First-principles data

SiP2O7 (P63/m) | DFT-PBE (remark: without LO-TO splitting) | highest zone-center phonon frequency 1232 cm-1; vs experiment: SiP2O7 (cubic, Pa-3): highest zone-centre phonon 1234 cm⁻¹ (polycrystal, Ag mode, Raman spectroscopy)
HfGeO4 (I41/a) | HSE06@PBE | computed smallest direct gap 5.815 eV
GdRu2Ge2 (I4/mmm), +1% biaxial strain in the (001) plane | DFT-PBEsol | volume 17.7 Å³/atom
trigonal AlIn2O4Sc (P-3m1) | SevenNet-0 (machine-learned potential) | shear modulus (Hill average) 34.84 GPa | Young's modulus (Hill average) 93.29 GPa | elastic constant C11 168.0 GPa | elastic constant C12 86.02 GPa | elastic constant C13 26.56 GPa | elastic constant C33 255.4 GPa
cubic perovskite O3PbTi, relaxed from Pm-3m | HSEsol | computed band gap 2.64 eV
Li3PS4 (I-42m) | DFT-PBEsol | mean electron effective mass 1.13 m_e
monoclinic C5Ge3 (Cm), under 6 GPa | optB88-vdW (remark: doubtful: so small a gap may close between the k-points) | computed band gap 0.03 eV
Hf2Nb3C2N3 (R3m), at 6 GPa | DFT (r2SCAN) | volume 11.1 Å³/atom
V2STe2 (P-6m2) | PET-OMat-S (machine-learned potential) | volume 22.9 Å³/atom
orthorhombic C3GePb4 (Amm2) | WC | density of states within about 0.2 eV of the Fermi level 0.192 states/eV per atom
rhombohedral I2Mg (R-3m) | PBEsol+D3(BJ) | volume 31.8 Å³/atom; vs experiment: I2Mg (P-3m1): volume 34.18 Å³/atom (150 K, diffraction)
monoclinic Cl2Fe (C2/m), biaxially strained by +1.5% in the (001) plane | rev-vdW-DF2 (remark: not the ground state) | lattice constant a 6.306 Å | lattice constant b 3.496 Å | lattice constant c 6.089 Å | density 3.344 g/cm³ | mean distance to the nearest neighbour 2.459 Å | shortest distance from Cl to its first shell of neighbours 2.459 Å; vs experiment: unstrained Cl2Fe (CdCl2 type, R-3m): density 3.16 g/cm³ (artificial material)